trigonal Sn5Sb4Te3 (space group P-3m1) / r2SCAN+rVV10, from the optical spectrum / Drude plasma energy ħω_p: 4.73 eV
MgAgAs-type HfNiSn / r2SCAN meta-GGA / mean atomic volume: 18.7 Å³ per atom [observed: volume = 18.77 Å³/atom (diffraction)]
distorted infinite-layer CaFeO2 / HSE06 hybrid DFT / highest magnetic moment on any atom: 3.36 Bohr magnetons / magnetization: 0.00 T / magnetic energy difference ΔE = E_other − E_FM (lowest-energy other order): -217 meV per magnetic atom
InNbCl6 (space group P312) / an independent-particle absorption spectrum (r2SCAN+rVV10, shifted to HSE06's gap) / refractive-index anisotropy at 589 nm: 1.882 / index of refraction at 589 nm: 0.36 / calculated blueshift of the optical absorption onset from the electronic band gap: 0.00 eV
tetragonal Nb4CuSn2B (space group I4/mcm) / r2SCAN meta-GGA / rms Fermi velocity: 3.28 10⁵ m/s
rhombohedral Ca2Rh3Sb (space group R-3m) / PBEsol with the coupling to phonons / electronic heat capacity coefficient γ_el: 10.20 mJ/(mol K²)
LuBi2O4Br (space group P4/mmm) / r2SCAN meta-GGA / calculated E_gap: 1.90 eV
BeAl3ZrO3(BO3)3 (space group R32) / DD-r2SCANH with spin-orbit coupling / difference between the lowest direct and fundamental band gaps (E_dir − E_g) in DD-r2SCANH: 0.08 eV